Calculated properties

formula	symmetry	functional	result	observed
orthorhombic rubidium hydrogen selenide	Pmc2_1	r²SCAN+rVV10	theoretical least direct gap 3.32 eV	-
β-tellurium monoiodide	-	DFT-HSE06	theoretical least direct gap 1.62 eV	TeI (α, P-1): optical gap = 1.0 eV (powder, diffuse reflectance)
thenardite-type cadmium orthosilicate	-	DFT-HSE06	theoretical least direct gap 3.32 eV	-
monoclinic Hg3In2Se6	C2	DFT-HSE06	theoretical least direct gap 0.88 eV	-
NaIO2F2	Cmcm	DFT-HSE06	theoretical least direct gap 6.11 eV	-
cubic perovskite sodium antimonate	-	DFT-r2SCAN	theoretical least direct gap 1.68 eV	NaSbO3 (ilmenite, R-3): band gap = 3.6 eV
LuTeCl	P21/m	DFT-PBE	theoretical least direct gap 1.78 eV	-
monoclinic potassium hexaiodotellurate	P2_1/c	DFT-HSE06	theoretical least direct gap 2.44 eV	-
tetragonal potassium magnesium chloride	P4/mbm	DFT-HSE06	theoretical least direct gap 6.31 eV	-
orthorhombic LiBi3O4Cl2	Amm2	DFT-HSE06	theoretical least direct gap 3.96 eV; theoretical band gap with spin-orbit coupling 3.25 eV	-
hexagonal ordered W0.5Mo0.5S2	P-6m2	DFT-HSE06	theoretical least direct gap 1.90 eV	W0.5Mo0.5S2 (alloy, P63/mmc): smallest direct gap = 1.85 eV (photoluminescence)
monoclinic CsAgCdSe2	P2_1/c	r²SCAN+rVV10	theoretical least direct gap 0.98 eV	-
monoclinic Cs4RbAu2Cl3	P2/m	DFT-HSE06	theoretical least direct gap 2.86 eV	-
CaCrN2	I-42d	DFT-HSE06	theoretical least direct gap 0.27 eV	-
AuScCl4	C2/c	DFT-HSE06	theoretical least direct gap 3.11 eV; theoretical band gap with spin-orbit coupling 2.88 eV	-
tetragonal Lu(BF4)F2	P-42m	DFT-r2SCAN	theoretical least direct gap 7.86 eV	-
hexagonal BaAgP	P6_3/mmc	r²SCAN+rVV10	theoretical least direct gap 0.83 eV	-
rhombohedral Ca3Hg2I6	R-3m	DFT-HSE06	theoretical least direct gap 3.27 eV	-
orthorhombic CaLaO2I	Cmcm	DFT-HSE06	theoretical least direct gap 4.67 eV; density 4.80 g/cm³; energy above competing phases 37 meV/atom	-
BiCuSeCl2	Cmcm	DFT-HSE06	theoretical least direct gap 1.70 eV	BiCuSeCl2 (Pnma): band gap = 1.33 eV (powder, 300 K, diffuse reflectance)
trigonal Hg2HfCl6	P312	DFT-HSE06	theoretical least direct gap 3.09 eV	-
rhombohedral TlIBr2	R-3m	DFT-HSE06	theoretical least direct gap 2.54 eV	-
SbBr3	Pnma	DFT-HSE06	theoretical least direct gap 3.95 eV	-
monoclinic YTiO3Br	C2/m	DFT-HSE06	theoretical least direct gap 4.35 eV	-